Computed values

Compound	Symmetry	System	Functional	Volume [Å³/atom]	measured
Al5N3PAs	Imm2	-1% biaxial strain in the (010) plane	DFT (PBEsol)	14	-
CO₂ (carbon dioxide)	P4₂/mnm, #136	-	DFT-LDA	12	CO2 (Pa-3): volume 14.82 Å³/atom (150 K, diffraction)
ZnSiO₃ (zinc metasilicate)	Ibam, #72	under uniaxial strain of -1% in the [001] direction	MS1	14	unstrained ZnSiO3 (C2/c): volume 11.05 Å³/atom (diffraction)
CdHg2ZnTe4	I-4	-1.6% biaxial strain in the (001) plane	r2SCAN meta-GGA	33	-
IrNiSi	P4/nmm	-	r2SCAN meta-GGA	12	-
PNO₂F₆	C2/m, #12	at a pressure of 1 GPa	r2SCAN+D3(BJ)	11	-
Cs₂PoI₆	Fm-3m, #225	+3% equibiaxial strain in (110)	r2SCAN+D3(BJ)	48	unstrained Cs2PoI6 (Fm-3m): volume 45.52 Å³/atom (diffraction)
KCoF₃ (potassium cobalt trifluoride)	P4/mmm, #123	under uniaxial strain of +0.75% in the [001] direction	r2SCAN meta-GGA	13	unstrained KCoF3 (Pm-3m): volume 13.49 Å³/atom (diffraction)